Calculated properties

r2SCAN+U+rVV10 predicts that AsCrO4 (space group No. 14) has a volume per atom of 9.5 Å^3/atom.

r2SCAN gives BF4Li (space group No. 82) a volume per atom of 14.7 Å^3/atom. When BF4Li (P3121) is measured, the volume is 12.67 Å³/atom (200 K, diffraction).

r2SCAN predicts that Zn2SiS4 (space group I-42m) has a volume per atom of 20.7 Å^3/atom.

r2SCAN predicts that Co2Ni7Y3 (space group No. 166) has a volume per atom of 14.3 Å^3/atom.